{"compound": "GaAlAs2", "space_group": "Pmn2_1", "method": "GGA-PBEsol", "volume [Å³/atom]": 22.8}
{"compound": "HfNbO4", "space_group": "Pc", "method": "GGA-PBE", "volume [Å³/atom]": 11.3}
{"compound": "KNaGa2Te4", "space_group": "I422", "method": "PET-OMAD-S+D3(BJ) (machine-learned potential)", "volume [Å³/atom]": 26.8}
{"compound": "TaPO5", "space_group": "P4/nmm", "method": "GGA-PBEsol", "volume [Å³/atom]": 11.9, "experiment": "TaPO5 (P21/c): volume 14.08 Å³/atom (diffraction)"}
{"compound": "In3Ga3AsSb5", "space_group": "Cm", "method": "r²SCAN", "volume [Å³/atom]": 30.8}
{"compound": "CuPt-ordered Ga2AsSb", "space_group": "R3m", "method": "GGA-PBE", "volume [Å³/atom]": 27.0}
{"compound": "LaFeSi", "space_group": "P4/nmm", "method": "GGA-PBEsol", "volume [Å³/atom]": 19.2}
{"compound": "3R-gallium selenide", "method": "PET-OMat-S+D3(BJ) (machine-learned potential)", "volume [Å³/atom]": 24.5, "experiment": "GaSe (P63/mmc): volume 24.24 Å³/atom (diffraction)"}
{"compound": "In2Al3P2As3", "space_group": "R3m", "method": "SevenNet-l3i5 (machine-learned potential)", "volume [Å³/atom]": 24.7}
{"compound": "LiAuI4", "space_group": "P2_1/c", "method": "MACE-MPA-0+D3(BJ) (machine-learned potential)", "volume [Å³/atom]": 32.2, "experiment": "volume 33.09 Å³/atom (diffraction)"}
{"compound": "ilmenite cadmium metastannate", "space_group": "R-3", "method": "MACE-MPA-0 (machine-learned potential)", "volume [Å³/atom]": 13.5}
{"compound": "HfSnS4", "space_group": "Imma", "method": "GGA-PBEsol", "volume [Å³/atom]": 22.8}
{"compound": "Ca3ZnO4", "space_group": "P-43m", "method": "MACE-MPA-0 (machine-learned potential)", "volume [Å³/atom]": 16.7}
{"compound": "HfZrTi6Si8", "space_group": "Cmmm", "method": "GGA-PBE", "volume [Å³/atom]": 15.5}
{"compound": "V2AsP", "space_group": "Amm2", "method": "PET-OMat-S (machine-learned potential)", "volume [Å³/atom]": 14.4}
{"compound": "Hf2ZnHgO6", "space_group": "R3", "method": "MACE-MPA-0 (machine-learned potential)", "volume [Å³/atom]": 13.0}